Computed values

With PBEsol, we obtain for Ag3AsS4 (Pmn21) a volume per atom of 21.7 Å³ per atom. When it is measured, the volume is 22.33 Å³/atom (diffraction).

With PBEsol, we obtain for copper germanium selenide (Cu2GeSe3) (Cc) (+0.5% uniaxial deformation along [100]) a volume per atom of 21.3 Å³ per atom. When unstrained Cu2GeSe3 (Cc) is measured, the volume is 21.48 Å³/atom (293 K, diffraction).

With PBEsol, we obtain for Ga2TeS (P4/mmm) (at 2 GPa) a volume per atom of 20.6 Å³ per atom.

Calculations on HfSiO4 (F-43m) (+1.2% uniaxial strain along [110]) with SCAN+rVV10 yield a volume per atom of 22.6 Å³ per atom. In experiments on unstrained HfSiO4 (I41/amd), the volume is 10.73 Å³/atom (diffraction).

With MS0, we obtain for Sr2AuCuP2 (P-6m2) a volume per atom of 22.1 Å³ per atom.

Calculations on Ni2Cu (P-3m1) with LDA yield a volume per atom of 10.3 Å³ per atom.

Calculations on Ti3Sn (Cmcm) with LDA yield a volume per atom of 16.8 Å³ per atom.

With PBEsol, we obtain for FeCo3Zn4 (P4/mmm) a volume per atom of 11.7 Å³ per atom.

Calculations on Hf2NbAl (Cmcm) with MACE-MPA-0 (machine-learned potential) yield a volume per atom of 19.1 Å³ per atom.

Calculations on Ta6MoW4Ru (Imm2) with r2SCAN yield a volume per atom of 16.6 Å³ per atom.

With rMS-RPBEl, we obtain for AgMnS2 (P63/mmc) a volume per atom of 18.0 Å³ per atom.

Calculations on RhPt8 (I4/mmm) with r2SCAN+SOC yield a volume per atom of 15.1 Å³ per atom.